Simulation summary

As substituting for Sb in Al2PSb (space group I-42d) (1 in 16) was studied in MACE-MPA-0 (machine-learned potential), where its substitution energy equals -0.70 eV.
Within GGA-PBEsol, a neutral C interstitial defect in tI32-BaGe3 (calculated in a cell of 32 atoms) is found to have a largest shift of a host atom of 0.170 Å.
Within r²SCAN, a neutral C monovacancy (4-fold site) in SnSi5C2Ge4 (space group P3m1) (calculated in a cell of 36 atoms) is found to have a density of states within about 0.4 eV of the Fermi level of 0.231 states/eV per atom.
Within r2SCAN+D3(BJ), Ba2CuSi2O7 (space group P-421m) is found to have a largest spin moment on one atom of 0.700 μB.
Within HSEsol, TiIn (space group Pmma) is found to have a calculated band gap of 0.00 eV.
Within SevenNet-0 (machine-learned potential), Y2SiSe (space group R-3m) is found to have a volume of 25.1 Å³/atom.
V3Mo2Al (space group P4/mmm) was studied in HSE, where its volume equals 14.2 Å³/atom.
A Nb atom occupying a Ti lattice site in titanium disilicide (space group C2/c) (substituted fraction x = 1/10) was studied in r²SCAN, where its lattice constant a equals 3.527 Å, its lattice constant b equals 13.54 Å, its lattice constant c equals 3.574 Å, its mean distance from the doped site to its 10 nearest neighbours equals 2.690 Å and its change in volume per atom equals 0.433 %.
A neutral Rh monovacancy in RhCo2Al4 (space group R-3m) (calculated in a cell of 28 atoms) was studied in optB88-vdW, where its density of states within about 0.4 eV of the Fermi level equals 0.611 states/eV per atom.
A neutral Mo monovacancy in TiNbMo2 (space group Fm-3m) (32 atoms per supercell, pure elements as reference) was studied in PET-OMAD-S (machine-learned potential), where its defect formation energy equals 2.20 eV.
Hf3ZrCo4Ni4In4 (space group P-43m) was studied in r2SCAN+rVV10, where its density of states within about 0.4 eV of the Fermi level equals 0.289 states/eV per atom, its spin polarisation near the Fermi level equals 32.03 % and its largest spin moment on one atom equals 1.575 μB.
Within HSE, the (010) surface of Sc2S3 (space group C2/c) (5.4 Å film) is found to have a calculated smallest direct gap of 2.920 eV. In experiments on bulk Sc2S3 (Fddd), the band gap is 2.8 eV.
Within HSE, Pb4Sn2Te3Se3 (space group C2/m) is found to have a mean distance from Se to its 6 nearest neighbours of 3.105 Å and a mean distance from Te to its 6 nearest neighbours of 3.195 Å.
A Re atom occupying a Ti lattice site in rocksalt titanium(IV) carbide (space group Fm-3m) (substituted fraction x = 1/16) was studied in LDA, where its density of states within about 0.4 eV of the Fermi level equals 0.274 states/eV per atom.
The (010) surface of Co2Pt2NiAl (space group C2/m) (7.4 Å film) was studied in HSE (remark: doubtful: it includes the strain energy of another functional's geometry), where its surface energy equals 1.75 J/m2.
Within r2SCAN+D3(BJ), a Zn atom occupying an Al lattice site (7-fold site) in Mg2La3Al7 (space group R-3m) (substituted fraction x = 1/28) is found to have a density of states within about 0.4 eV of the Fermi level of 0.387 states/eV per atom.
a HfCu2Al(10-10) slab (space group P63/mmc) (film thickness 7.2 Å) was studied in PET-OMat-S (machine-learned potential), where its surface energy equals 2.11 J/m2.
Within PET-OMat-S (machine-learned potential), MoCo8 (space group I4/mmm) is found to have a shear modulus (Hill average) of 95.94 GPa, a Young's modulus (Hill average) of 243.7 GPa, an elastic constant C11 of 338.1 GPa, an elastic constant C12 of 46.79 GPa, an elastic constant C13 of 141.8 GPa and an elastic constant C33 of 252.2 GPa.
Within HSE, a (100) film of BaAg2GaGe (about 9 Å thick (on the ordered crystal's own axes)) is found to have a calculated band gap of 0.00 eV.
a PtNiZn3(001) slab (space group C2/c) (film thickness 8.6 Å) was studied in GGA-PBEsol, where its calculated band gap equals 0.00 eV.
Within HSE, the (11-20) surface of BaSrPt2Ga2 (space group P-3m1) (10.9 Å film) is found to have a calculated band gap of 0.00 eV.
an IrRh4(110) slab (space group I4/m) (film thickness 8.5 Å) was studied in LDA, where its work function equals 4.70 eV.
SrLaCoH6 (space group F-43m) was studied in HSE (remark: doubtful: it includes the strain energy of another functional's geometry), where its energy of formation equals -0.57 eV/atom.
Within r²SCAN, hexagonal WO3 (space group P6/mmm) is found to have a calculated widest gap near the Fermi level of 0.971 eV and a calculated gap between filled and empty levels of 0.971 eV. Experiment gives WO3 (P6/mmm) a band gap of 2.81 eV (nanostructure, UV-vis diffuse reflectance).
Within HSEsol, a Hg3SSe2(010) slab (space group Cc) (film thickness 12.8 Å) is found to have a calculated band gap of 0.93 eV.
Within HSE, ScTiHf2Pd12 (space group I4/mmm) (remark: doubtful: it includes the strain energy of another functional's geometry) is found to have an energy of formation of -1.00 eV/atom.
Pd2AgSn (space group Fm-3m) was studied in LAK, where its density of states within about 0.4 eV of the Fermi level equals 0.397 states/eV per atom.
Sb substituting for As (site 2 of 3) in InGa6As7 (space group R3) (1 in 14) was studied in GGA-PBEsol, where its substitution energy equals 0.58 eV.
The (010) surface of MgCu2SiSe3Te (space group Cm) (8.2 Å film) was studied in LDA (remark: doubtful: it includes the strain energy of another functional's geometry), where its surface energy equals 0.73 J/m2.
A slab model of the (110) surface of MoCr (with a thickness of about 10 Å) was studied in GGA-PBEsol, where its work function equals 4.69 eV.
rhombohedral sodium azide was studied in HSE, where its lattice constant a equals 3.683 Å, its lattice constant c equals 15.21 Å, its density equals 1.812 g/cm³, its mean distance to the nearest neighbour equals 1.507 Å and its shortest distance between two atoms equals 1.166 Å. When it is measured, a = 3.646, c = 15.223 Å (diffraction) and the density is 1.846 g/cm³ (hexagonal, 293 K).
Within GGA-PBEsol, CoFe (space group P-6m2) (remark: doubtful: it relaxed to a cell whose proportions differ from the given one's by over 8%) is found to have a density of states within about 0.4 eV of the Fermi level of 1.851 states/eV per atom, a spin polarisation near the Fermi level of 4.83 % and a largest spin moment on one atom of 0.141 μB. Experiment gives Fe0.5Co0.5 (alloy) an ordered moment of 2.9 μB (for Fe, neutron diffraction).